Benchmark for LaMgRh (Pnma)

### Volume
| source | value | notes |
|---|---|---|
| r²SCAN | 22.58 Å³/atom | calculated |
| expt. | 22.64 Å³/atom | diffraction |